Within PET-OMat-S+D3(BJ) (machine-learned potential), aluminum chloride (C2/m) is found to have an average volume per atom of 22 Å³ per atom. As measured, AlCl3 (C2/m) has a volume of 22.09 Å³/atom (diffraction). Within PET-OMat-S (machine-learned potential), AlGaP2 (P3m1) is found to have an average volume per atom of 21 Å³ per atom. Within DFT (PBE), a neutral N vacancy in Ti3CN2 (P-3m1) (24-atom cell, from the pure elements) is found to have a defect formation energy of 2.5 eV. Within DFT (PBEsol), 6H-perovskite Ba3CaRu2O9 is found to have a largest local spin magnetic moment μ_spin of 1.219 μ_B.